Calculated properties

Crystal & Space group & Case & Functional & Remark & Result & measured \\
\hline
V$_5$ReRu$_4$ & P4/mmm & - & MACE-MPA-0 (machine-learned potential) & - & bulk modulus B$_0$ 232 GPa & - \\
CsTlIn$_2$ICl$_3$ & Pm & - & DFT (r2SCAN) & - & mean atomic volume 38.3 Å3/atom & - \\
MnCuZn6 & P4/mmm & +2% biaxial strain in the (001) plane & DFT (r2SCAN) & - & near-Fermi-level density of states (DOS, window half-width ≈ 0.2 eV) 0.252 states/eV per atom; spin polarization ratio near the Fermi energy -18.98 %; maximum spin magnetic moment on a single atom 3.725 μ_B & - \\
Hf$_2$CoAl$_4$ & Cm & - & PET-OMat-S (machine-learned potential) & - & lowest optical phonon frequency at Γ (imaginary shown as negative) 54.64 1/cm & - \\
YbNiIn2 & Cmcm & -3% uniaxial strain along [010] & HSE12s & - & near-Fermi-level density of states (DOS, window half-width ≈ 0.2 eV) 0.308 states/eV per atom & - \\
ordered Hf$_{0.5}$Ti$_{0.5}$TaO$_4$ & P2/m & at 7.5 GPa & DFT-PBEsol & - & net spin moment 0.10 μ_B/atom & - \\
LaGd$_3$Cd$_{12}$ & P$\bar{6}$m2 & - & DFT-PBEsol & - & near-Fermi-level density of states (DOS, window half-width ≈ 0.4 eV) 0.991 states/eV per atom; spin polarization ratio near the Fermi energy -43.28 %; maximum spin magnetic moment on a single atom 7.098 μ_B & - \\
Ti$_2$Ni$_7$ & Fmmm & - & DFT (r2SCAN) & - & mean atomic volume 11.6 Å3/atom & - \\
Ti$_5$Ir & C2/m & - & DFT (r2SCAN) & - & Debye temperature Θ$_D$ from the average sound velocity 392.4 K & - \\
RbLiIrCl$_6$ & P312 & on the lattice of CsLiIrCl6 & MVS & - & net spin moment 0.11 μ_B/atom & - \\
Hf$_5$Au$_3$ & P4/mmm & - & DFT (LDA) & - & near-Fermi-level density of states (DOS, window half-width ≈ 0.2 eV) 0.725 states/eV per atom & - \\
GeH$_2$ (germylene) & Pnma & - & hybrid DFT (HSE06) & - & near-Fermi-level density of states (DOS, window half-width ≈ 0.4 eV) 0.042 states/eV per atom & - \\
Sn$_3$S & Pmm2 & - & hybrid DFT (HSE06) & doubtful & near-Fermi-level density of states (DOS, window half-width ≈ 0.2 eV) 0.289 states/eV per atom; avg. Fermi velocity v$_F$ 9.868 10⁵ m/s & - \\
TaWV$_2$C$_4$ & C2/m & - & DFT (r2SCAN) & - & density 10.80 g/cm^3; average distance from each atom to its closest neighbor 2.096 Å; lattice constant a 9.996 Å; lattice parameter b 3.034 Å; unit-cell parameter c 5.295 Å; conventional unit cell angle β 99.85 degrees & - \\
SrV2MoO8 & C2/m & - & PBEsol+DMFT & - & long-time d-shell moment in the paramagnet (maximum over sites) 1.454 μ_B; instantaneous d-shell moment (maximum over sites) 1.985 μ_B & - \\
Pb$_2$ZrO$_2$Se$_2$ & I4/mmm & - & DFT (r2SCAN) & - & average electron effective mass 0.30 mₑ & - \\
BiO$_2$ (bismuth tetroxide) & C2/c & +1.5% biaxial strain in the (100) plane & hybrid DFT (HSE06) & - & calculated energy gap 2.25 eV & unstrained BiO2 (C2/c): optical gap 2.0 eV (at an unstated temperature) \\
Cu$_2$ZnPbS$_4$ & Ama2 & on the lattice of Cu2ZnGeS4 & DFT (r2SCAN) & - & near-Fermi-level density of states (DOS, window half-width ≈ 0.4 eV) 0.237 states/eV per atom & - \\
B1 aluminum nitride & - & - & HSE12 & - & average electron effective mass 0.38 mₑ & - \\
Au$_2$MnF$_6$ & C2/m & - & DFT-PBEsol & - & net spin moment 0.33 μ_B/atom & - \\
Rb$_2$NaFeBr$_6$ & Fm$\bar{3}$m & - & DFT-PBEsol & not the ground state & lowest optical phonon frequency at Γ (imaginary shown as negative) -28.97 1/cm & - \\
PbCd$_3$S$_4$ & Pm & - & PET-OMat-S (machine-learned potential) & - & enthalpy of formation -0.55 eV atom⁻¹ & - \\
Ga$_2$O$_3$ (gallium(III) oxide) & Pbca & - & DFT-PBEsol & - & static dielectric constant ε$_0$ 15.8 & Ga2O3 (C2/m): static permittivity 10 (approximate) \\
Zr6RuRh & I4/mmm & - & BLYP & - & enthalpy of formation -0.39 eV atom⁻¹ & - \\
LiCuAg$_2$Cl$_4$ & Pmm2 & - & DFT-PBEsol & - & energy difference ΔE with respect to the I$\bar{4}$2m ordered configuration 0.505 meV per atom & - \\
IrTl$_2$BiO$_8$ & Cmmm & - & LAK & - & net spin moment 0.17 μ_B/atom & - \\
Ba$_2$OTe & P4/nmm & -3% biaxial strain in the (001) plane & GAM & - & strong-absorption edge at α = 10 × 10⁴ cm⁻¹ 2.833 eV; reflectance (589 nm) 21.85 %; n at 589 nm 2.753; k at 589 nm 0.079; n at 193 nm 1.293; k at 193 nm 1.814 & - \\
CH3N3O2S & P-1 & at 1.5 GPa & r2SCAN+D3(BJ) & - & lowest optical phonon frequency at Γ (imaginary shown as negative) 53.82 1/cm & - \\
T′-lanthanum cuprate & I4/mmm & - & MACE-MPA-0 (machine-learned potential) & - & enthalpy of formation -2.80 eV atom⁻¹ & - \\
In$_2$BiSe & Fd$\bar{3}$m & - & DFT (r2SCAN) & - & isotropic aggregate V$_P$ 2.979 km/s; transverse elastic wave velocity in the polycrystal 1.287 km/s; Debye temperature Θ$_D$ from the average sound velocity 142.8 K & - \\
SrHgS2O8 & R-3 & - & WC & doubtful & directional harmonic mean hole mass ⟨1/m$_h$*⟩⁻¹ 2.495 mₑ & - \\
ZrNbMo$_2$Si$_2$ & Pmn2$_1$ & - & DFT-PBEsol & - & lowest optical phonon frequency at Γ (imaginary shown as negative) 125.0 1/cm & - \\